First-principles data

With r2SCAN, we obtain for TiV4Mo (Cmmm) a calculated band gap of 0.0 eV.
Calculations on GaAl3N2P2 (P3m1) (-1.5% biaxial strain parallel to (11-20)) with HSE12 yield a calculated band gap of 0.3 eV.
With HSE06, we obtain for Nb5CoZn4 (P4/mmm) (using the Hf5CoZn4 cell parameters) a calculated band gap of 0.0 eV.
Calculations on Fe2C (I4/mcm) (under an applied pressure of 12 GPa) with PBEsol+DMFT yield a calculated band gap of 0.0 eV.
Calculations on C8H6I2N2 (Pca21) with DD-r2SCANH yield a calculated band gap of 4.5 eV.
Calculations on SeS2 (P-3m1) with sX-LDA yield a calculated band gap of 0.7 eV.
Calculations on Ga2Al2BAs5 (R3m) (-3.6% uniaxial deformation along [0001]) with PBEsol yield a calculated band gap of 0.2 eV.
With MS2, we obtain for CuAgIn2S3Te (Cm) (remark: doubtful: the gap is so narrow that the bands may be crossed or inverted) a calculated band gap of 0.1 eV.
With vdW-DF-C09, we obtain for LiNbIrIn (F-43m) a calculated band gap of 0.5 eV.
With LDA, we obtain for Sr6ZnAl (Cmmm) a calculated band gap of 0.0 eV.
Calculations on orthorhombic SrSnO3 (Pnma) (+1.8% [001]/[010] shear strain) with RS-DDH yield a calculated band gap of 4.4 eV. Experimentally, unstrained SrSnO3 (Pnma) has a band gap of 4.1 eV.
Calculations on UPdSn (P63/mmc) with HSE06 yield a calculated band gap of 0.0 eV. In the lab, it shows a band gap of 0 eV (CaIn2 type, a metal, no gap).
Calculations on CdMg2ZnS4 (P3m1) (ordering with P3m1 symmetry, 10% of pairs unlike) with revTPSS yield a calculated band gap of 1.8 eV.
With MS-PBEl, we obtain for Ca7Sb3O2 (I4/mmm) a calculated band gap of 0.0 eV.
Calculations on SnTaMoS6 (P3m1) (under an applied pressure of 1.5 GPa) with HSE06 yield a calculated band gap of 0.0 eV.
Calculations on K2NaP (P63/mmc) with B1WC yield a calculated band gap of 1.2 eV.
Calculations on Ca2GeS4 (P21/m) (+2.4% uniaxial deformation along [001], cell otherwise fixed) with revPBE0 yield a calculated band gap of 4.1 eV.
Calculations on Sr2NiTaO6 (Fm-3m) with PBEsol yield a calculated band gap of 0.0 eV.
Calculations on C14H12Br4 (P-1) (under an applied pressure of 0.5 GPa) with PBEsol0 yield a calculated band gap of 4.0 eV.
Calculations on CuGa4AlTe8 (P-42m) with SCAN+rVV10 yield a calculated band gap of 0.3 eV.
With HSE06, we obtain for Cd2SnGeP2As2 (C2) a calculated band gap of 0.9 eV.
Calculations on C8H24In2N2 (P21/c) with vdW-DF3-opt1 yield a calculated band gap of 4.1 eV.
With r2SCANh, we obtain for Mg2HfZrN4 (P2/m) (+1% biaxial strain parallel to (001)) a calculated band gap of 2.1 eV.
With PBEsol+DMFT, we obtain for HfZrTi2V2Ru2 (P-4m2) (remark: not the ground state) a calculated band gap of 0.0 eV.